Calculated properties

[PBEsol+DMFT] yttrium molybdenum germanide (YMoGe) [P4/nmm, no. 129]: maximum dynamically screened moment of a d shell in the paramagnetic state = 0.098 Bohr magnetons, maximum equal-time d-shell moment = 1.754 Bohr magnetons, quasi-particle mass in units of the bare band mass = 1.040
[HSE06+D3] BrOSr [C2/m, no. 12], at 6 GPa: calculated minimum direct band gap = 4.663 eV
[rVV10] SSe7WZr3 [Pm, no. 6]: D(E) averaged from about 0.4 eV below to about 0.4 eV above E_F = 0.467 states/eV per atom
[PET-OMAD-S+D3(BJ) (machine-learned potential)] BiSb3Te6 [Pm, no. 6]: lowest optical-branch frequency at the BZ center (negative for an imaginary mode) = 46.49 1/cm
[MN15-L] BCK [P-6m2, no. 187]: effective mass of electrons = 0.21 m_0
[DFT (PBEsol)] zirconium vanadium carbide (Zr2VC3) [I4/mmm, no. 139]: C33 = 547.5 GPa, C44 = 160.7 GPa, unscreened plasma energy averaged over polarisation directions = 4.303 eV, intraband plasma frequency ω_p (E ∥ ab) = 4.121 eV, Drude plasma frequency for light polarized along c = 4.646 eV, direction-averaged resistivity scaling figure of merit (ρ_0λ) = 12.38 10⁻¹⁶ Ω m²
[PET-OMAD-S (machine-learned potential)] barium platinum iridium germanide (BaPtIrGe2) [I-4m2, no. 119]: atomic volume = 20.9 Å³ per atom
[r2SCAN+rVV10] NbS2Se2W [Cm, no. 8]: unit-cell edge length a = 5.748 angstrom, b-axis lattice constant = 3.319 angstrom, c lattice constant = 12.74 angstrom, volumetric mass density = 6.896 g/cm³, mean nearest-neighbour (NN) spacing = 2.481 angstrom, mean nearest-neighbour (NN) distance of selenium for a coordination number of 3 = 2.563 angstrom
[r2SCAN meta-GGA] ordered AlP0.6As0.4 [Imm2, no. 44] (remark: without LO-TO splitting): ω_max(Γ) = 447 1/cm
[optB88-vdW] Y4CS2 [Cmmm]: formation enthalpy = -1.53 eV/atom
[AM05] calcium indium telluride (CaIn2Te4) [Cccm, no. 66]: directionally averaged hole effective mass (harmonic mean) = 0.437 m_0
[PBEsol+SOC] CaCuFTe [P4/nmm, no. 129], +1.5% biaxial strain in the (001) plane, other dimensions held: total energy per atom referenced to zero strain = 3.806 meV per atom, mean in-plane stress σ_∥ (positive = tensile) = 2.151 GPa
[DFT (PBEsol)] A15 SnTa3, -1.5% uniaxial strain along [111]: lowest optical-branch frequency at the BZ center (negative for an imaginary mode) = 70.40 1/cm
[HSE06 hybrid DFT] ordered AlP0.5Sb0.5 [R3m, no. 160], +1.5% uniaxial strain along [0001] (remark: without LO-TO splitting): ω_max(Γ) = 431 1/cm
[r2SCAN meta-GGA] Ni-Pt-Pd-Bi compound NiPtPd8Bi2 [C2/m, no. 12]: lowest optical-branch frequency at the BZ center (negative for an imaginary mode) = 66.95 1/cm
[r2SCAN+rVV10] Br5Cs2STa [I4mm, no. 107]: calculated VBM–CBM gap = 2.06 eV
[r2SCAN+rVV10] lanthanum platinum telluride (La2PtTe) [R-3m, no. 166]: formation enthalpy = -1.51 eV/atom
[r2SCAN meta-GGA] copper tin telluride (Cu2SnTe3) [Imm2, no. 44]: unit-cell edge length a = 4.362 angstrom, b-axis lattice constant = 12.98 angstrom, c lattice constant = 6.081 angstrom, volumetric mass density = 6.060 g/cm³, mean nearest-neighbour (NN) spacing = 2.610 angstrom, min. Cu–1NN distance = 2.571 angstrom; vs expt.: a = 4.274, b = 12.833 Å (powder XRD, on the paper's own axes); Cu2SnTe3 (tetragonal): density = 6.27 g/cm³ (calculated from X-ray cell)
[r2SCAN meta-GGA] ClISr [P4/nmm, no. 129], on the lattice of SrBrI: mean nearest-neighbour (NN) spacing = 3.225 angstrom, avg. NN distance at the Cl site (12 neighbors) = 3.521 angstrom
[HSE06 hybrid DFT] Ba2TlIO6 [R-3] (remark: doubtful: it includes the strain energy of another functional's geometry): formation enthalpy = -1.61 eV/atom
[MS0] Hf-Pd-In compound HfPdIn [Cmcm, no. 63]: D(E) averaged from about 0.2 eV below to about 0.2 eV above E_F = 0.554 states/eV per atom
[PET-MAD-S 1.6 (machine-learned potential)] Sr2RuCuSi2 [P-4m2]: formation enthalpy = -0.43 eV/atom
[B3LYP] Pb3Se2SnTe2 [Fmm2, no. 42]: atomic volume = 35.1 Å³ per atom
[HSE06 hybrid DFT] V-Fe compound V2Fe [P-3m1, no. 164], at 7.5 GPa: calculated VBM–CBM gap = 0.00 eV